First-principles data

Task: estimate the PBEsol on HSE06 bands with spin–orbit coupling result for CuAu-ordered Ga$_{0.5}$Al$_{0.5}$N.
Answer: electron mobility averaged over all directions at 300 K 1013 cm² V⁻¹ s⁻¹, basal-plane electron mobility at 300 K 1078 cm² V⁻¹ s⁻¹, c-axis component of the electron mobility tensor at 300 K 883.0 cm² V⁻¹ s⁻¹, μ$_{h}$ (300 K, directional average) 62.47 cm² V⁻¹ s⁻¹, μ$_{h}$ in the basal plane at 300 K 66.41 cm² V⁻¹ s⁻¹ and c-axis hole mobility at 300 K 54.59 cm² V⁻¹ s⁻¹
Experimentally, Ga0.5Al0.5N (alloy, P63mc) has an electron mobility of 33.6 cm²/(V s) (film, doped, 1.4e+18 carriers per cm³, 295 K, Hall mobility, van der Pauw Hall effect) and an electron mobility of 74 cm²/(V s) (film, 4.4e+18 carriers per cm³, n-type, Si-In co-doped). Experimentally, Ga0.5Al0.5N (alloy, wurtzite, P63mc) has a hole mobility of 2.7 cm²/(V s) (film, 2.2e+17 carriers per cm³, p-type, Mg-doped, on AlN/sapphire template).

Q: What does PBEsol on HSE06 bands with spin–orbit coupling give for T2-MgAl$_{2}$C$_{2}$ (P$\bar{3}$m1)?
A: The electron mobility averaged over all directions at 300 K is 222.2 cm² V⁻¹ s⁻¹, the basal-plane electron mobility at 300 K is 230.3 cm² V⁻¹ s⁻¹, the c-axis component of the electron mobility tensor at 300 K is 205.9 cm² V⁻¹ s⁻¹, the electron mobility along the stress direction at 300 K is 230.3 cm² V⁻¹ s⁻¹, the average μ$_{e}$ perpendicular to the stress direction at T = 300 K is 218.1 cm² V⁻¹ s⁻¹ and the μ$_{h}$ (300 K, directional average) is 55.19 cm² V⁻¹ s⁻¹.

Task: estimate the PBEsol on HSE06 bands with spin–orbit coupling result for zinc-blende ZnSe (F-43m).
Answer: electron mobility averaged over all directions at 300 K 797.9 cm² V⁻¹ s⁻¹, average electron mobility in the strained plane at 300 K 797.9 cm² V⁻¹ s⁻¹, 300 K electron mobility, perpendicular to the plane of strain 797.9 cm² V⁻¹ s⁻¹, μ$_{h}$ (300 K, directional average) 77.67 cm² V⁻¹ s⁻¹, average μ$_{h}$ in the strain plane at 300 K 77.67 cm² V⁻¹ s⁻¹ and hole mobility perpendicular to the strained plane at 300 K 77.67 cm² V⁻¹ s⁻¹
Experiment gives it an electron mobility of 530 cm²/(V s) (zincblende, 298 K) and a hole mobility of 28 cm²/(V s) (298 K).

Task: estimate the PBEsol on HSE06 bands with spin–orbit coupling result for zinc-blende ZnS (F$\bar{4}$3m) (at p = 7.5 GPa).
Answer: electron mobility averaged over all directions at 300 K 497.4 cm² V⁻¹ s⁻¹ and μ$_{h}$ (300 K, directional average) 63.50 cm² V⁻¹ s⁻¹
When ZnS (sphalerite, F-43m) at ambient pressure is measured, the electron mobility is 180 cm²/(V s) (298 K). When ZnS (β, zincblende, F-43m) at ambient pressure is measured, the hole mobility is 10 cm²/(V s).

Task: estimate the PBEsol on HSE06 bands with spin–orbit coupling result for the zinc oxide ZnO (-0.75% isotropic strain within the (0001) plane).
Answer: electron mobility averaged over all directions at 300 K 314.5 cm² V⁻¹ s⁻¹, average electron mobility in the strained plane at 300 K 333.7 cm² V⁻¹ s⁻¹ and 300 K electron mobility, perpendicular to the plane of strain 276.1 cm² V⁻¹ s⁻¹
In experiments on unstrained ZnO (wurtzite, P63mc), the electron mobility is 200 cm²/(V s) (bulk).

Q: What does PBEsol on HSE06 bands with spin–orbit coupling give for the indium aluminum nitride In$_{2}$AlN$_{3}$ (P$\bar{3}$m1) (-2.4% uniaxial deformation along [0001])?
A: The electron mobility averaged over all directions at 300 K is 1314 cm² V⁻¹ s⁻¹, the electron mobility along the stress direction at 300 K is 1373 cm² V⁻¹ s⁻¹, the average μ$_{e}$ perpendicular to the stress direction at T = 300 K is 1284 cm² V⁻¹ s⁻¹, the μ$_{h}$ (300 K, directional average) is 74.81 cm² V⁻¹ s⁻¹, the hole mobility along the stress direction at 300 K is 111.3 cm² V⁻¹ s⁻¹ and the 300 K mobility of holes averaged over directions perpendicular to the stress is 56.55 cm² V⁻¹ s⁻¹.

Task: estimate the PBEsol on HSE06 bands with spin–orbit coupling result for the aluminum antimonide AlSb.
Answer: electron mobility averaged over all directions at 300 K 344.9 cm² V⁻¹ s⁻¹ and μ$_{h}$ (300 K, directional average) 466.8 cm² V⁻¹ s⁻¹
When it is measured, the electron mobility is 200 cm²/(V s) (cubic, 300 K) and the hole mobility is 450 cm²/(V s) (8.9e+14 carriers per cm³, 295 K, Hall mobility, room-temperature Hall measurement).

Q: What does PBEsol on HSE06 bands with spin–orbit coupling give for GaBP$_{2}$ (P3m1)?
A: The electron mobility averaged over all directions at 300 K is 471.7 cm² V⁻¹ s⁻¹, the basal-plane electron mobility at 300 K is 464.5 cm² V⁻¹ s⁻¹, the c-axis component of the electron mobility tensor at 300 K is 486.1 cm² V⁻¹ s⁻¹, the average electron mobility in the strained plane at 300 K is 464.5 cm² V⁻¹ s⁻¹, the 300 K electron mobility, perpendicular to the plane of strain is 486.1 cm² V⁻¹ s⁻¹ and the μ$_{h}$ (300 K, directional average) is 640.5 cm² V⁻¹ s⁻¹.

Q: What does PBEsol on HSE06 bands with spin–orbit coupling give for zinc-blende InP (F-43m) (-1.5% uniaxial strain along [001])?
A: The electron mobility averaged over all directions at 300 K is 3685 cm² V⁻¹ s⁻¹, the electron mobility along the stress direction at 300 K is 3751 cm² V⁻¹ s⁻¹, the average μ$_{e}$ perpendicular to the stress direction at T = 300 K is 3651 cm² V⁻¹ s⁻¹, the μ$_{h}$ (300 K, directional average) is 258.9 cm² V⁻¹ s⁻¹, the hole mobility along the stress direction at 300 K is 341.9 cm² V⁻¹ s⁻¹ and the 300 K mobility of holes averaged over directions perpendicular to the stress is 217.3 cm² V⁻¹ s⁻¹.
Experimentally, unstrained InP (F-43m) has an electron mobility of 5400 cm²/(V s) (300 K, handbook's upper value for pure samples) and a hole mobility of 200 cm²/(V s) (300 K, handbook's upper value for pure samples).

Task: estimate the PBEsol on HSE06 bands with spin–orbit coupling result for cristobalite-type BPO$_{4}$ (I$\bar{4}$) (at p = 8 GPa).
Answer: electron mobility averaged over all directions at 300 K 216.2 cm² V⁻¹ s⁻¹ and basal-plane electron mobility at 300 K 216.5 cm² V⁻¹ s⁻¹

Q: What does PBEsol on HSE06 bands with spin–orbit coupling give for AlBN$_{2}$ (Pm)?
A: The electron mobility averaged over all directions at 300 K is 143.4 cm² V⁻¹ s⁻¹.

Task: estimate the PBEsol on HSE06 bands with spin–orbit coupling result for ordered In$_{0.5}$Al$_{0.5}$N (R3m).
Answer: electron mobility averaged over all directions at 300 K 1191 cm² V⁻¹ s⁻¹, basal-plane electron mobility at 300 K 1112 cm² V⁻¹ s⁻¹, c-axis component of the electron mobility tensor at 300 K 1347 cm² V⁻¹ s⁻¹, average electron mobility in the strained plane at 300 K 1112 cm² V⁻¹ s⁻¹, 300 K electron mobility, perpendicular to the plane of strain 1347 cm² V⁻¹ s⁻¹ and μ$_{h}$ (300 K, directional average) 49.26 cm² V⁻¹ s⁻¹

Q: What does PBEsol on HSE06 bands with spin–orbit coupling give for zinc-blende SiGe (F-43m) (-0.5% biaxial strain in the (001) plane)?
A: The electron mobility averaged over all directions at 300 K is 1075 cm² V⁻¹ s⁻¹, the average electron mobility in the strained plane at 300 K is 867.6 cm² V⁻¹ s⁻¹, the 300 K electron mobility, perpendicular to the plane of strain is 1491 cm² V⁻¹ s⁻¹, the μ$_{h}$ (300 K, directional average) is 1908 cm² V⁻¹ s⁻¹, the average μ$_{h}$ in the strain plane at 300 K is 2035 cm² V⁻¹ s⁻¹ and the hole mobility perpendicular to the strained plane at 300 K is 1653 cm² V⁻¹ s⁻¹.

Q: What does PBEsol on HSE06 bands with spin–orbit coupling give for SrGaSiH (P3m1) (-2% biaxial strain in the (0001) plane)?
A: The electron mobility averaged over all directions at 300 K is 246.6 cm² V⁻¹ s⁻¹, the average electron mobility in the strained plane at 300 K is 307.8 cm² V⁻¹ s⁻¹, the 300 K electron mobility, perpendicular to the plane of strain is 124.2 cm² V⁻¹ s⁻¹, the μ$_{h}$ (300 K, directional average) is 222.2 cm² V⁻¹ s⁻¹, the average μ$_{h}$ in the strain plane at 300 K is 250.7 cm² V⁻¹ s⁻¹ and the hole mobility perpendicular to the strained plane at 300 K is 165.3 cm² V⁻¹ s⁻¹.

Task: estimate the PBEsol on HSE06 bands with spin–orbit coupling result for the calcium beryllium nitride Ca$_{2}$BeN$_{2}$ (I4/mmm).
Answer: electron mobility averaged over all directions at 300 K 176.9 cm² V⁻¹ s⁻¹, basal-plane electron mobility at 300 K 152.9 cm² V⁻¹ s⁻¹ and c-axis component of the electron mobility tensor at 300 K 224.9 cm² V⁻¹ s⁻¹

Q: What does PBEsol on HSE06 bands with spin–orbit coupling give for zinc-blende BP (F-43m)?
A: The electron mobility averaged over all directions at 300 K is 1393 cm² V⁻¹ s⁻¹ and the μ$_{h}$ (300 K, directional average) is 1014 cm² V⁻¹ s⁻¹.
Experiment gives it an electron mobility of 120 cm²/(V s) (zincblende) and a hole mobility of 70 cm²/(V s) (sphalerite, 300 K, low-temperature form).